Calculated properties

At the DFT (LDA) level, monoclinic Mg2Al5 (C2/m, no. 12) (with the lattice vectors of In2Al5) shows a computed band gap of 0.0 eV.
At the PET-OMAD-S (machine-learned potential) level, trigonal Al6PN5 (P31m, no. 157) shows an arithmetic mean of the Voigt and Reuss shear moduli of 92.21 GPa, an aggregate Young's modulus Y (VRH) of 233.6 GPa, an elastic stiffness constant C11 of 300.3 GPa, an elastic stiffness constant C12 of 120.7 GPa, an elastic stiffness constant C13 of 89.23 GPa and an elastic stiffness constant C33 of 303.7 GPa.
According to DFT-PBEsol, trigonal Hf2SnO6 (P-3m1, no. 164) (with the lattice vectors of Hf2TiO6) has a computed direct gap Eg,dir of 3.218 eV.
According to DFT-PBEsol, monoclinic ordered CdS0.8Se0.2 (Cm, no. 8) (+3% (010) biaxial strain, out-of-plane dimension fixed) has an electron band mass of 0.09 m_0.
According to DFT (LDA), orthorhombic ordered Hf0.75Zr0.25O2 (Amm2, no. 38) ([010] axis strained uniaxially by -1.6%) (remark: doubtful: it includes the strain energy of another functional's geometry) has an E_strained − E_unstrained of 0.968 meV/atom.
At the DFT (LDA) level, trigonal ordered HgS0.5Se0.5 (P3m1, no. 156) shows a lowest Γ-point phonon frequency excluding acoustic modes (imaginary reported as negative) of 14.34 cm^-1.
At the PBE+D3(BJ) level, delafossite CuAlO2 (R-3m) shows an electron band mass of 0.68 m_0.
According to rVV10, trigonal Mg2Bi2Te5 (P-3m1, no. 164) (remark: without LO-TO splitting) has a highest Γ-point phonon frequency of 276 cm^-1.
At the DFT-r2SCAN level, trigonal Ag3In (P-3m1, no. 164) (remark: without LO-TO splitting) shows a highest Γ-point phonon frequency of 159 cm^-1.
As measured, HfO2 (Fm-3m) has a volume of 11.15 Å³/atom (diffraction). According to AM05, cubic hafnium dioxide has an atomic volume of 11 Å3/atom.
At the optB88-vdW level, monoclinic AlBNSb (Cm, no. 8) shows an atomic volume of 16 Å3/atom.
At the PBE+D3(BJ) level, orthorhombic ordered W0.25Mo0.75S2 (Pmm2, no. 25) ((010) plane strained biaxially by -1.2%) shows a longest W bond length in the first coordination shell of 2.397 Å and an out-of-plane strain normal to (010) of 0.420 %.
At the HSE06@PBE level, tetragonal LaBiAl2O6 (I-42m, no. 121) shows a computed band gap of 3.9 eV.
According to WC, tetragonal HfWO4 (P4/mmm, no. 123) (remark: doubtful: it includes the strain energy of another functional's geometry) has an E_f of -2.6 eV atom⁻¹.
According to PET-OMat-S (machine-learned potential), trigonal SnSi11 (P3m1, no. 156) ((0001) plane strained biaxially by -1.5%) has an atomic volume of 21 Å3/atom.
At the DFT (LDA) level, cubic chromium ditelluride (CrTe2) (Pa-3, no. 205) (remark: doubtful: it includes the strain energy of another functional's geometry) shows an E_f of -0.1 eV atom⁻¹.
Measurements on SnO2 (P42/mnm) find a volume of 11.92 Å³/atom (diffraction). At the CHGNet 0.3.0 (machine-learned potential) level, rutile stannic oxide shows an atomic volume of 13 Å3/atom.
At the PBE0@PBE level, cubic boron antimonide (BSb) (F-43m, no. 216) shows a computed direct gap Eg,dir of 4.176 eV.
At the PBE+U level, monoclinic Gd4Pd4Ga2Si (C2/c, no. 15) shows an a of 21.54 Å, a unit-cell parameter b of 5.627 Å, a c-axis length of 7.920 Å and a conventional-cell β of 108.6 deg.
According to PET-OMat-S (machine-learned potential), monoclinic Pt2Ni2SiGe3 (Pm, no. 6) ((001) plane strained biaxially by +1.5%) has an E_strained − E_unstrained of 3.974 meV/atom and a half-trace of the in-plane stress tensor (compression negative) of 2.781 GPa.
At the revPBE+D3(BJ) level, rhombohedral NaAsSSe (R3m, no. 160) shows an electron band mass of 0.18 m_0.
According to HSE06@PBE, monoclinic Hf2SnPtS8 (P2/m, no. 10) ([100] axis strained uniaxially by -1.6%) has a computed band gap of 1.5 eV.
According to DFT-PBEsol, tetragonal ordered Cd0.5Hg0.5Te (P4/mmm, no. 123) has an elastic stiffness constant C13 of 34.56 GPa, an elastic stiffness constant C33 of 104.5 GPa, an elastic stiffness constant C44 of 16.12 GPa, a Voigt-Reuss-Hill Poisson ratio ν_VRH of 0.329, a longitudinal sound velocity vl (polycrystalline) of 3.177 km s⁻¹ and a polycrystalline transverse sound velocity of 1.604 km s⁻¹.
According to DFT-PBEsol, monoclinic RhCoCuNi (C2, no. 5) has a computed band gap of 0.0 eV.